Computed values

MoS$_{4}$Se$_{2}$W$_{2}$ [P$\bar{6}$m2, #187] by r²SCAN+D3(BJ) => lattice constant a 3.207 angstrom, lattice parameter c 19.53 angstrom
AgInTe2 [I-42d], Cu substituting for In, 1 in 8 by r²SCAN => lattice constant a 6.431 angstrom, lattice parameter c 12.84 angstrom, average bond length at the dopant site (4 nearest neighbors) 2.576 angstrom, volumetric strain based on volume per atom -2.712 %
C$_{3}$HfNb$_{2}$ [P$\bar{3}$m1, #164], W dopant on a Nb site, 1 in 8 by r²SCAN => lattice constant a 3.201 angstrom, lattice parameter c 7.805 angstrom, average bond length at the dopant site (6 nearest neighbors) 2.226 angstrom, volumetric strain based on volume per atom -0.769 %
mitrofanovite Pt$_{3}$Te$_{4}$, Pd dopant on a Pt site (next to 6 Te), 8.33% Pd by r²SCAN+D3(BJ) => lattice constant a 3.993 angstrom, lattice parameter c 35.79 angstrom, average bond length at the dopant site (6 nearest neighbors) 2.694 angstrom, volumetric strain based on volume per atom -0.047 %
In$_{7}$Sn$_{3}$ [P6$_{3}$mc, #186], Ga dopant on an In site (6-fold site), 1 in 28 by GGA-PBEsol => lattice constant a 10.21 angstrom, lattice parameter c 5.863 angstrom, average bond length at the dopant site (6 nearest neighbors) 2.828 angstrom, volumetric strain based on volume per atom -0.965 %
In2AlBSb4 [Pmm2], Sn substituting for In, 1 in 8 by r²SCAN => lattice constant a 4.354 angstrom, length of lattice vector b 8.621 angstrom, lattice parameter c 6.198 angstrom, average bond length at the dopant site (4 nearest neighbors) 2.823 angstrom, volumetric strain based on volume per atom 0.365 %
4H-ZnS [P63mc], Hg substituting for Zn (site 2 of 2), 1 in 16 by r²SCAN => lattice constant a 3.831 angstrom, lattice parameter c 12.55 angstrom, average bond length at the dopant site (4 nearest neighbors) 2.508 angstrom, volumetric strain based on volume per atom 1.838 %
VW$_{2}$ [I4/mmm, #139], Ti dopant on a vanadium site, 1 in 9 by r²SCAN => lattice constant a 3.112 angstrom, lattice parameter c 9.299 angstrom, average bond length at the dopant site (8 nearest neighbors) 2.706 angstrom, volumetric strain based on volume per atom 0.631 %
AlInZr$_{2}$ [I4/mmm, #139] by r²SCAN => lattice constant a 4.358 angstrom, lattice parameter c 8.681 angstrom, ρ 6.532 g/cm³, mean nearest-neighbor separation 3.075 angstrom, minimum atomic pair distance r$_{min}$ 3.075 angstrom
Al$_{3}$In$_{4}$P$_{5}$Sb$_{2}$ [Cm, #8], S dopant on a Sb site (next to 3 Al and 1 In), 1 in 4 by r²SCAN => lattice constant a 17.91 angstrom, length of lattice vector b 4.140 angstrom, lattice parameter c 10.25 angstrom, average bond length at the dopant site (4 nearest neighbors) 2.546 angstrom, volumetric strain based on volume per atom -2.028 %
thallium trichlorostannate [R$\bar{3}$, #148] by r²SCAN+rVV10 => lattice constant a 8.171 angstrom, lattice parameter c 16.22 angstrom
chalcopyrite AgInS2 [I-42d], V substituting for Ag, 25% V by r²SCAN => lattice constant a 5.949 angstrom, lattice parameter c 11.11 angstrom, average bond length at the dopant site (4 nearest neighbors) 2.419 angstrom, volumetric strain based on volume per atom -0.168 %
W2VReS8 [Pmm2] by r²SCAN+D3(BJ) => lattice constant a 3.140 angstrom, length of lattice vector b 12.33 angstrom, lattice parameter c 5.447 angstrom
B$_{2}$V$_{3}$ [P4/mbm, #127], F dopant on a B site, 1 in 12 by r²SCAN => lattice constant a 5.728 angstrom, lattice parameter c 3.026 angstrom, d$_{avg}$ (doped site to nearest atom) 1.988 angstrom, volumetric strain based on volume per atom 1.629 %
strontium metasilicate [Pna2$_{1}$, #33] by HSE => lattice constant a 6.466 angstrom, length of lattice vector b 11.28 angstrom, lattice parameter c 4.704 angstrom
BaCrO$_{7}$P$_{2}$ [P$\bar{1}$, #2] by HSE => lattice constant a 5.359 angstrom, length of lattice vector b 7.498 angstrom, lattice parameter c 7.608 angstrom [experiment: a = 5.382, b = 7.271, c = 7.589 Å (diffraction, on the paper's own axes)]